DFT results

compound	space group	system	theory	remark	result	experimental value
triclinic Cd6 Hg1 S6 Te2 Zn1	P1	-	DFT-HSE06	-	mixing energy relative to Cd3ZnS3Te and Cd3HgS3Te in the Cm structure -0.993 meV atom⁻¹	-
Zr3PdAl3Ge2	P31m	-	DFT-HSE06	-	DOS near EF (about ±0.4 eV) 0.483 states/eV per atom	-
monoclinic YCo4Ni8 intermetallic	C2/m	Co_Ni^0 (10-fold site), pure-element reservoirs, 26-atom supercell	DFT-PBEsol	-	E_f 0.1 eV	-
Si	C2/m	(110) surface, 10.8 Å film, hydrogen-capped	rVV10	-	EA 3.5 eV	-
(11-20) rhombohedral copper indium oxide CuInO3 surface	R3m	8.5 Å thick film	DFT-HSE06	doubtful: it includes the strain energy of another functional's geometry	γ_surf 0.6 J/m^2	-
hexagonal Al1 C2 P1 V4	P-6m2	-	HSE12s	-	DOS near EF (about ±0.4 eV) 0.308 states/eV per atom	-
monoclinic La4 Sb1 Se2 Sn1	P2/m	Sb_Se^0 (site 1 of 2), 32-atom supercell	r2SCAN+D3(BJ)	-	DOS near EF (about ±0.4 eV) 0.287 states/eV per atom	-
MgInSnBi	P4mm	(110) surface, 12.2 Å film	DFT-PBEsol	-	DOS near EF (about ±0.2 eV) 0.497 states/eV per atom	-
hexagonal As3 Mg1 Rh6 Si1	P-6m2	Vac_As^0, pure-element reservoirs, 33-atom supercell	DFT-HSE06	doubtful: it includes the strain energy of another functional's geometry	E_f 2.8 eV	-
(001) cubic silver sulfide AgS2 surface	Pa-3	12.2 Å thick film	HISS+SOC	-	DOS near EF (about ±0.2 eV) 0.402 states/eV per atom	-
lanthanum rhodium germanide LaRhGe	-	slab cut parallel to the (11-20) plane, with a thickness of about 8 Å, orientation given in the ordered crystal's own axes	DFT-r2SCAN	-	workfunction 3.8 eV	-
orthorhombic molybdenum gallium boride Mo3Ga3B	Imm2	-	optPBE-vdW	-	DOS near EF (about ±0.4 eV) 0.755 states/eV per atom	-
WIrRh3Ni3	P-4m2	-	r2SCAN+rVV10	-	net magnetization 0.4 μB/atom	-
CsLiCu2Br4	I222	-	HISS+SOC	-	electron band mass 0.48 m_e	-
La5Ag4	C2/m	(010) surface, 4.0 Å film	PET-OMat-S (machine-learned potential)	-	γ_surf 0.7 J/m^2	-
tetragonal magnesium lanthanum silicide MgLa2Si2	P4/mbm	Vac_Mg^0, 30-atom supercell	DFT-PBEsol	-	DOS near EF (about ±0.4 eV) 0.544 states/eV per atom	-
cubic TaRhCoZn intermetallic	F-43m	Vac_Zn^0, 32-atom supercell	PBEsol+DMFT	-	maximum dynamically screened moment of a d shell in the paramagnetic state 0.441 μ_B; maximum instantaneous local moment of a d shell 1.466 μ_B	-
trigonal potassium titanium tantalum oxide K3TiTa2O9	P-3m1	Vac_O^0 (next to 1 Ta and 1 Ti), 30-atom supercell	DFT-PBEsol	-	DOS near EF (about ±0.4 eV) 0.000 states/eV per atom	-
monoclinic Ca3Ni2Sn4 intermetallic	C2/m	(010) surface, 9.1 Å thick film	DFT (LDA)	-	workfunction 4.1 eV	-
trigonal hafnium tantalum niobium carbide Hf3Ta2NbC6	P-3m1	Sc_Hf (site 2 of 2), 1 out of 9	DFT-PBEsol	-	DOS near EF (about ±0.4 eV) 0.272 states/eV per atom	-
rhombohedral cobalt germanide CoGe	R-3m	-	MS2	-	theoretical energy band gap 0.0 eV	CoGe (P213): band gap = 0 eV (metallic, no gap)
epsilon-Ti2N	-	Hf_Ti, 6.25% Hf doping	DFT-r2SCAN	-	lattice constant a 4.964 Å; unit-cell parameter c 3.038 Å; mean distance between the dopant and its 3 nearest neighbours 2.158 Å; relative change in volume per atom 1.672 %	-
monoclinic nickel platinum titanium silicide Ni2Pt2TiSi3	P2	-	DFT-PBEsol	doubtful: the cell and its end members may not have kept one structure	mixing energy relative to Ni4TiSi3 and Pt4TiSi3 in the Cmm2 structure 12.59 meV atom⁻¹	-
hexagonal Mg3Y3RhPd2 intermetallic	P-62m	-	DFT-PBEsol	-	volume per atom 21 Å³ per atom	-
orthorhombic Al1 Fe2 Hf2 In1 Ir1 Rh1	I212121	-	HSE12	-	mixing energy relative to Hf2Fe2IrRhAl2 and Hf2Fe2IrRhIn2 in the P-4m2 structure 4.446 meV atom⁻¹	-
tetragonal N1 O2 Sr1 Ta1	I4cm	Vac_N^0, 40-atom supercell	DFT-PBEsol	-	theoretical largest Eg near the Fermi energy 1.022 eV; theoretical energy gap between occupied and unoccupied states 0.000 eV	undoped N1 O2 Sr1 Ta1 (alloy, I4/mcm): band gap = 2.11 eV
(11-20) rhombohedral C1 Ge6 Si1 surface	R3m	5.7 Å thick film	rev-vdW-DF2	-	workfunction 4.4 eV	-
AgCu2Sn4 intermetallic	-	slab cut parallel to the (10-11) plane, about 7 Å thick, orientation given in the ordered crystal's axes, with aluminum in place of the outermost tin	DFT-HSE06	-	DOS near EF (about ±0.2 eV) 0.280 states/eV per atom	-
wolframite InTaO4	-	Sc_In, 1 out of 4	evGW0@PBEsol	-	theoretical largest Eg near the Fermi energy 5.641 eV; theoretical energy gap between occupied and unoccupied states 5.641 eV	-
tetragonal B1 C1 Cu1 Y1	P4/nmm	Co_Cu, 1 out of 8	r2SCAN+rVV10	-	DOS near EF (about ±0.4 eV) 0.297 states/eV per atom	-
tetragonal MgHfBi intermetallic	I4/mmm	Ti_Hf, 1 out of 10	DFT-PBEsol	-	DOS near EF (about ±0.4 eV) 0.465 states/eV per atom	-
orthorhombic barium strontium oxide BaSr2O3	Immm	-	rigid-ion Morse (force field)	-	bulk modulus B 68 GPa	-